Simulation summary

| crystal | symmetry | case | method | remark | result | expt. |
|---|---|---|---|---|---|---|
| PdSn₄ | Ccce, orthorhombic | - | MACE-MPA-0 (machine-learned potential) | - | mean atomic volume 25 Å³ per atom | volume = 23.55 Å³/atom (diffraction) |
| S | Pnnm | +1.5% biaxial strain in the (001) plane | LDA | - | calculated minimum vertical band gap 2.272 eV | - |
| AuCu3-type uranium trialuminide | - | uniaxially strained by +1.5% along [001] | HSE06 | not the ground state | mean atomic volume 20 Å³ per atom | unstrained UAl3 (Pm-3m): volume = 19.23 Å³/atom (diffraction) |
| IrNi2Ge4 | R-3m | - | PET-OMat-S (machine-learned potential) | without LO-TO splitting | highest-frequency Γ mode without LO–TO splitting 234 cm^-1 | - |
| TiTa4Re5 | P4/mmm | on the lattice of TiTa4Mn5 | PET-OMat-S (machine-learned potential) | - | compression modulus 467 GPa | - |
| Ge₂Mn₃Pb | P6/mmm, hexagonal | - | SevenNet-0 (machine-learned potential) | - | isotropic shear modulus μ (Hill approximation) 45.91 GPa; Young's modulus (Voigt–Reuss–Hill average) 117.0 GPa; elastic constant C11 134.7 GPa; elastic constant C12 43.81 GPa; elastic constant C13 64.53 GPa; elastic constant C33 175.4 GPa | - |
| CoNi₂Zn | P4/mmm, tetragonal | - | HSE06 | - | magnetic moment 0.7 Bohr magnetons per atom | - |
| CsIO₆Pt | P312, trigonal | - | r2SCAN | without LO-TO splitting | highest-frequency Γ mode without LO–TO splitting 666 cm^-1 | - |